Simulation summary

Task: estimate the DFT (PBEsol) result for CN2Ti2V [P3m1].
Answer: basal-plane resistivity scaling figure of merit (ρ0λ) 8.705 10⁻¹⁶ Ω m², ρλ along the c-axis 9.762 10⁻¹⁶ Ω m², Poisson's ratio (Hill) 0.221, vL (polycrystal) 10.14 km s⁻¹, shear sound speed (polycrystalline) 6.067 km s⁻¹ and θD from the mean sound velocity 955.7 K

Q: What does DFT (PBEsol) give for cubic boron arsenide (under 5 GPa)?
A: The hole eff. mass (directional harmonic avg.) is 0.231 m_0.

Q: What does LAK give for CaNSbSr2 [P4/mmm]?
A: The electron effective mass m* is 0.16 m_0.

Task: estimate the r2SCAN meta-GGA result for HfZr2TiN4 [P4/mmm].
Answer: density of states N(E) averaged over approximately EF ± 0.2 eV 0.381 states/eV per atom, Hill-averaged shear modulus GH 169.1 GPa, Young's modulus (Voigt–Reuss–Hill average) 420.1 GPa, elastic stiffness c11 588.2 GPa, elastic stiffness c12 113.9 GPa and elastic stiffness c13 113.6 GPa

Task: estimate the PET-MAD-S 1.6 (machine-learned potential) result for NbZrRuC (niobium zirconium ruthenium carbide) [P-6m2].
Answer: average volume per atom 15 Å^3/atom

Task: estimate the HSE06@PBE result for gallium nitride (GaN) (under uniaxial strain of -3% in the [0001] direction, other dimensions fixed).
Answer: theoretical Eg 3.4 eV
In the lab, unstrained GaN (wurtzite, P63mc) shows a band gap of 3.4 eV (optical).

Q: What does PET-OMAD-S (machine-learned potential) give for TiNbN2 [P-6m2]?
A: The elastic stiffness c44 is 136.9 GPa, the Poisson's ratio (Hill) is 0.243, the vL (polycrystal) is 8.511 km s⁻¹, the shear sound speed (polycrystalline) is 4.960 km s⁻¹ and the θD from the mean sound velocity is 758.2 K.

Task: estimate the r2SCAN meta-GGA result for AgAl3 intermetallic [I4/mmm].
Answer: room-temperature resistivity 6 uOhm cm

Task: estimate the DFT (PBEsol) result for ordered NaInSe0.5S1.5 [Cm].
Answer: average volume per atom 21 Å^3/atom

Q: What does DFT (PBEsol) give for A15 V3Si [Pm-3n] (remark: doubtful)?
A: The Hill-averaged shear modulus GH is 41.97 GPa, the Young's modulus (Voigt–Reuss–Hill average) is 118.0 GPa, the Poisson's ratio (Hill) is 0.406, the vL (polycrystal) is 6.659 km s⁻¹, the shear sound speed (polycrystalline) is 2.651 km s⁻¹ and the θD from the mean sound velocity is 384.5 K.
When V3Si (Pm-3n) is measured, the Young's modulus is 213 GPa (ultrasonic), the Poisson's ratio is 0.298, the longitudinal speed of sound is 7.116 km/s (ultrasonic), the transverse speed of sound is 3.82 km/s (by ultrasound) and the Debye temperature is 300 K (A15, from elastic constants).

Task: estimate the DFT (PBEsol) result for aluminum antimonide (AlSb).
Answer: directionally averaged lattice thermal conductivity κL at 300 K 40.90 W/(m·K) and orientation-averaged phonon thermal conductivity at 300 K for isotopically pure material 41.81 W/(m·K)
As measured, AlSb (F-43m) has a thermal conductivity of 0.56 W/(cm K) (zincblende, polycrystal, 300 K, large grain).

Q: What does PET-OMat-S+D3(BJ) (machine-learned potential) give for Na2HgI4 (sodium mercury iodide) [P-42m] (remark: doubtful: it relaxed to a cell whose proportions differ from the given one's by over 8%)?
A: The average volume per atom is 39 Å^3/atom.

Task: estimate the MACE-MPA-0+D3(BJ) (machine-learned potential) result for BrCsO3 [R3m].
Answer: average volume per atom 21 Å^3/atom

Task: estimate the DFT (PBEsol) result for α-NiS [P63/mmc].
Answer: average volume per atom 13 Å^3/atom
Measurements on it find a volume of 13.71 Å³/atom (300 K, diffraction).

Q: What does r2SCAN meta-GGA give for ZnPt intermetallic [P-6m2]?
A: The average volume per atom is 15 Å^3/atom.
As measured, ZnPt (P4/mmm) has a volume of 14.40 Å³/atom (diffraction).

Q: What does DFT (PBE) give for AgAl intermetallic [P3m1] (at the lattice parameters of AgIn)?
A: The theoretical Eg is 0.0 eV.